Computed values

Within GGA-PBEsol, full-Heusler Ba2AuSb is found to have an incompressibility of 37 GPa.
Within PET-OMAD-S (machine-learned potential), cubic Ba2Sb (space group Fm-3m) is found to have an incompressibility of 27 GPa.
Within GGA-PBEsol, LaLuCu2O2Se2 (space group P4mm) is found to have an incompressibility of 90 GPa.
Within PET-OMat-S+D3(BJ) (machine-learned potential), Al8P3As4Sb (space group Pm) is found to have an incompressibility of 75 GPa.
Within GGA-PBEsol, orthorhombic MoIr5 (space group Cmmm) is found to have an incompressibility of 370 GPa.
Y2SnS4 (space group C2/m) was studied in LDA, where its incompressibility equals 54 GPa.
Within PET-OMat-S (machine-learned potential), monoclinic LiAgAl2Te3Se (space group Cm) is found to have an incompressibility of 37 GPa.
cubic Co3Rh (space group Pm-3m) was studied in GGA-PBEsol, where its incompressibility equals 226 GPa.
Within GGA-PBEsol, orthorhombic LaGaTe2 (space group Pmc2_1) is found to have an incompressibility of 55 GPa.
monoclinic CaNbSbO6 (space group Cm) was studied in GGA-PBEsol, where its incompressibility equals 92 GPa.
rhombohedral CsKH2 (space group R3m) was studied in SevenNet-0 (machine-learned potential), where its incompressibility equals 13 GPa.
orthorhombic MgHg3S3Te (space group Pmn2_1) was studied in GGA-PBEsol, where its incompressibility equals 53 GPa.
cubic Ni7Ag (space group Fm-3m) was studied in MACE-MPA-0 (machine-learned potential), where its incompressibility equals 186 GPa.
Within MACE-MPA-0 (machine-learned potential), tetragonal CsRbGa2O4 (space group I-4) is found to have an incompressibility of 61 GPa.
In experiments on Ni2B (I4/mcm), the bulk modulus is 236.8 GPa (powder, high-pressure X-ray diffraction). Within PET-OMat-S (machine-learned potential), Ni2B (space group C2/m) is found to have an incompressibility of 234 GPa.
tetragonal W3Ti (space group P4/mmm) was studied in GGA-PBEsol, where its incompressibility equals 267 GPa.
Within GGA-PBEsol, orthorhombic Ta2PdSi2 (space group Immm) is found to have an incompressibility of 223 GPa.
tetragonal AgScSnO4 (space group I-4) was studied in SevenNet-l3i5 (machine-learned potential), where its incompressibility equals 45 GPa.
tetragonal TaW2N3 (space group P4/mmm) was studied in GGA-PBEsol, where its incompressibility equals 348 GPa.
Within HSE06, tetragonal MnSb2 (space group I4/mcm) is found to have an incompressibility of 61 GPa.
Within LDA, AsSeCl (space group C2/m) is found to have an incompressibility of 30 GPa.
rhombohedral SrPtCuZn (space group R3m) was studied in GGA-PBEsol, where its incompressibility equals 64 GPa.
ZrTiCo2Cu2In2 (space group P-4m2) was studied in GGA-PBEsol, where its incompressibility equals 154 GPa.
Within PET-OMAD-S (machine-learned potential), tetragonal RbLiCdTe2 (space group I-4m2) is found to have an incompressibility of 20 GPa.
Within PET-MAD-S 1.6 (machine-learned potential), Nb5Pt3 (space group Cmmm) (remark: doubtful: it relaxed to a cell whose proportions differ from the given one's by over 8%) is found to have an incompressibility of 187 GPa.
Within SevenNet-l3i5 (machine-learned potential), tetragonal MnSi2 (space group P4/mmm) is found to have an incompressibility of 214 GPa.
Within PET-OMAD-S (machine-learned potential), MgZn7S6Se2 (space group P3m1) is found to have an incompressibility of 70 GPa.
tetragonal Mg2CdZnTe4 (space group I-42m) was studied in PET-OMAD-S+D3(BJ) (machine-learned potential), where its incompressibility equals 43 GPa.
Sc2Sn (space group I4/mmm) was studied in GGA-PBEsol, where its incompressibility equals 69 GPa.
tetragonal Hf3ZrCN3 (space group P4/mmm) was studied in GGA-PBEsol, where its incompressibility equals 270 GPa.
BaCa3P4As4 (space group Cm) was studied in r²SCAN, where its incompressibility equals 50 GPa.
Ca2Y4SO7 (space group R3m) was studied in SevenNet-0 (machine-learned potential), where its incompressibility equals 100 GPa.